Ag2 Se1 [#64] by WC -> density of states within about 0.4 eV of the Fermi level 0.110 states/eV per atom
La5 Sb3 [#193] by PBE (remark: doubtful) -> density of states within about 0.4 eV of the Fermi level 0.985 states/eV per atom
Al4 C4 Zr1 [#164] by PBE -> density of states within about 0.4 eV of the Fermi level 0.121 states/eV per atom
S1 Se3 Ta2 [#160] by LDA (remark: doubtful) -> density of states within about 0.4 eV of the Fermi level 0.629 states/eV per atom
Ta2Mo2Ge3Si5 [Amm2] by optB88-vdW -> density of states within about 0.4 eV of the Fermi level 0.300 states/eV per atom
Ag2 Co1 O4 Sn1 [#12], no spin by r2SCAN -> density of states within about 0.4 eV of the Fermi level 0.268 states/eV per atom
NbWMo2S8 [Imm2] by r2SCAN (remark: doubtful) -> density of states within about 0.4 eV of the Fermi level 0.219 states/eV per atom
Nb1 O5 W1 [#26] by PBEsol -> density of states within about 0.4 eV of the Fermi level 0.283 states/eV per atom
Cu1 Mn1 Sb1 [#119], -1.5% uniaxial strain along [100] by revTPSS -> density of states within about 0.4 eV of the Fermi level 0.345 states/eV per atom, largest spin moment on one atom 3.887 μB; vs measured: unstrained Cu1 Mn1 Sb1 (F-43m): ordered moment = 3.4 μB (for Mn, 10 K, time-of-flight neutron powder diffraction refinement)
As1 Au6 O8 P1 [#195] by r2SCAN (remark: doubtful) -> density of states within about 0.4 eV of the Fermi level 0.234 states/eV per atom
MoRu3 [P3m1] by revPBE -> density of states within about 0.4 eV of the Fermi level 0.921 states/eV per atom
Co2 H4 Zr1 [#88], on the lattice of ZrV2H4 by PBE -> density of states within about 0.4 eV of the Fermi level 0.582 states/eV per atom, spin polarisation near the Fermi level -50.06 %, largest spin moment on one atom 1.258 μB
Nb3W3C5 [Cm], +1.6% biaxial strain in the (001) plane by PBEsol -> density of states within about 0.4 eV of the Fermi level 0.404 states/eV per atom
Th2P2SeS [P21/m], at 4 GPa by LAK -> density of states within about 0.4 eV of the Fermi level 0.218 states/eV per atom
Al3 Cu1 In2 O8 [#8], -1.5% biaxial strain in the (001) plane, other dimensions held by LDA -> density of states within about 0.4 eV of the Fermi level 0.097 states/eV per atom, energy relative to the unstrained cell 6.918 meV/atom, mean in-plane stress, positive in tension -6.660 GPa
Ge4 Mo1 Ti1 [#13], on the lattice of TiMoSi4 by PBEsol -> density of states within about 0.4 eV of the Fermi level 0.429 states/eV per atom